cadmium chromium sulfide thiospinel
functional: DFT-PBEsol
remark: of the electrons alone, at long wavelengths
refractive index: 3.31
linear birefringence: 0.000
experiment: refractive index 2.84 (spinel, at 10000 nm, 298 K, ellipsometry)

Ag6Mo10O33 (P-1)
functional: DFT-r2SCAN
remark: of the electrons alone, at long wavelengths
refractive index: 2.24
linear birefringence: 0.173

silicon (Si)
functional: DFT (LDA)
remark: of the electrons alone, at long wavelengths
refractive index: 3.64
linear birefringence: 0.000
experiment: refractive index 3.48 (at 1550 nm)

B3 beryllium telluride
functional: HSE06+D3
remark: of the electrons alone, at long wavelengths
refractive index: 2.63
linear birefringence: 0.000
experiment: refractive index 2.65 (at 589 nm)

LiI (Fm-3m)
functional: DFT-PBEsol
remark: of the electrons alone, at long wavelengths
refractive index: 2.08
linear birefringence: 0.000
experiment: refractive index 1.96 (at 470 nm, Eu-activated)

CsCl-type thallium(I) bromide (Pm-3m), on the r2SCAN+rVV10 structure
functional: r²SCAN+rVV10 with independent particles and r²SCAN+rVV10's gap, at 589 nm
refractive index: 2.69
linear birefringence: 0.000
experiment: refractive index 2.37

Na2W2O7 (Cmce)
functional: r²SCANh
remark: of the electrons alone, at long wavelengths
refractive index: 1.73
linear birefringence: 0.177

YAG (Y3Al5O12) (Ia-3d), on the r2SCAN structure
functional: r²SCAN with independent particles and r²SCAN's gap, at long wavelengths
refractive index: 1.85
linear birefringence: 0.000
experiment: refractive index 1.833 (garnet, single crystal, at 589 nm)

spinel cadmium indium sulfide, on the r2SCAN structure
functional: r²SCAN with independent particles and HSE06's gap, at 589 nm
refractive index: 2.66
linear birefringence: 0.000
experiment: refractive index 2.55

orthorhombic indium(I) bromide (InBr) (Cmcm), on the r2SCAN+rVV10 structure
functional: DFT-PBEsol
remark: on the structure from r²SCAN+rVV10, of the electrons alone, at long wavelengths
refractive index: 2.89
linear birefringence: 0.376

rock-salt sodium bromide (Fm-3m)
functional: r²SCAN+D3
remark: of the electrons alone, at long wavelengths
refractive index: 1.66
linear birefringence: 0.000
experiment: refractive index 1.6412 (at 589.3 nm)

ZrTe3O8 (Ia-3)
functional: r²SCANh
remark: of the electrons alone, at long wavelengths
refractive index: 2.03
linear birefringence: 0.000

orthorhombic BaEr2ZnO5 (Pnma)
functional: DFT-PBE
remark: of the electrons alone, at long wavelengths
refractive index: 2.13
linear birefringence: 0.0218

triclinic potassium dimolybdate (K2Mo2O7) (P-1)
functional: DFT-r2SCAN
remark: of the electrons alone, at long wavelengths
refractive index: 1.77
linear birefringence: 0.219

KI (Fm-3m)
functional: HSEsol
remark: of the electrons alone, at long wavelengths
refractive index: 1.66
linear birefringence: 0.000
experiment: refractive index 1.6666 (B1, at 589 nm)

CsCl-type cesium bromide, on the r2SCAN+D4 structure
functional: DFT-r2SCAN
remark: of the electrons alone, at long wavelengths
refractive index: 1.70
linear birefringence: 0.000
experiment: refractive index 1.667 (at 5000 nm)